ThCr2Si2-type BaRu2As2, (101) surface, t_film = 3.9 Å by r2SCAN => electron affinity 4.13 eV
CoCl3 in C2/m, #12, 2D sheet, 1-layer slab by HSE06 => electron affinity 4.77 eV
ordered In0.5Al0.5N in Pna2_1, #33, (010) surface, t_film = 10.0 Å by TPSS => electron affinity 4.09 eV
KIrF6, (11-20)-oriented film, ca. 8 Å thick, in the ordered crystal's own setting, outermost F sites occupied by Cl by HSE06 => electron affinity 6.68 eV
W3Te4 in R-3, #148, (0001) surface, t_film = 7.8 Å by HSE12+SOC => electron affinity 4.43 eV
RhAsP in P2_1, #4, (100) surface, t_film = 16.2 Å by PBEsol => electron affinity 5.06 eV
CaAg2SiSe4 in I222, #23, (100) surface, t_film = 10.6 Å by MS-PBEl => electron affinity 4.30 eV
ordered In0.25Al0.75As in P3m1, #156, (11-20) surface, t_film = 6.1 Å by LDA => electron affinity 4.50 eV
NbRhSb in F-43m, #216, (110) surface, t_film = 8.7 Å by r2SCAN => electron affinity 4.40 eV
La2CoSi in R3m, #160, (11-20) surface, t_film = 8.1 Å by LDA => electron affinity 3.21 eV
TeO3, sheet by PBEsol+D3(BJ) => electron affinity 6.47 eV
CuTa2O6 in P-1, #2, (100) surface, t_film = 3.6 Å by PBEsol (remark: not the ground state) => electron affinity 5.58 eV
tetragonal Na3SbS4 in P-421c, (100) surface, 10.6 Å film by r2SCAN+D3(BJ)-ATM => electron affinity 3.88 eV
GeS in P63mc, sheet, 3 layers by v2-sregTM (remark: doubtful) => electron affinity 5.93 eV; vs experiment: GeS (Pnma): electron affinity 4.11 eV (photoemission ionisation energy minus band gap)
Al2Te3 in Cc, (010) surface, 12.7 Å film by LDA => electron affinity 3.95 eV
ordered CdS0.4Se0.6 in R3m, #160, (11-20) surface, t_film = 6.3 Å by PBEsol => electron affinity 4.14 eV
BaIn2Te4 in P4/nbm, (101) surface, 10.9 Å film by r2SCAN => electron affinity 4.06 eV
CsYCdBr6 in P312, #149, (11-20) surface, t_film = 14.3 Å by HSE06 => electron affinity 3.32 eV
Ba2SeTe in R-3m, (11-20) surface, 9.5 Å film by HSE06 => electron affinity 1.96 eV
alpha-cristobalite AlPO4, (110) surface, t_film = 10.2 Å by PBEsol => electron affinity 3.02 eV
Ba2SrS3, (100)-oriented film, approx. thickness: 11 Å, orientation: {110} (parent cubic basis) by r2SCAN => electron affinity 1.79 eV
CsInBr3 in R-3, #148, (10-10) surface, t_film = 4.7 Å by PBEsol => electron affinity 3.55 eV
ordered Mg0.4Cd0.6S0.6Te0.4 in R3m, #160, (11-20) surface, t_film = 8.5 Å by PBEsol => electron affinity 3.95 eV
CaS2O6 in R3, #146, 2D sheet, 1-layer slab by r2SCAN => electron affinity 1.95 eV
ordered Cd0.6Zn0.4S in C2, #5, (100) surface, t_film = 17.9 Å by HISS => electron affinity 4.60 eV
Ag2PdF4 in P2_1/c, #14, (010) surface, t_film = 8.7 Å by HSE06 => electron affinity 4.01 eV
Tl2Cu2SnSe4 in Fmm2, #42, (110) surface, t_film = 16.0 Å by HSE06 (remark: doubtful: the cells may differ in a second way, such as a distortion that only some of them made, so their differences needn't come from the stated change) => electron affinity 4.36 eV
AlTe in C2/m, #12, 2D sheet, 1-layer slab by r2SCAN+D3(BJ) => electron affinity 3.04 eV
ordered Cd0.6Zn0.4S0.6Te0.4 in Cm, #8, (010) surface, t_film = 4.2 Å by AM05 => electron affinity 3.10 eV
pyrite-type RuS2, (110) surface, t_film = 7.9 Å by HSE06@PBE => electron affinity 4.65 eV
Cu2HfSe3 in C2/m, (110) surface, 11.2 Å film by HSE06 => electron affinity 4.23 eV
Cd5OS4 in I-4m2, #119, (100) surface, t_film = 8.1 Å by optPBE-vdW (remark: doubtful: the cells may differ in a second way, such as a distortion that only some of them made, so their differences needn't come from the stated change) => electron affinity 4.78 eV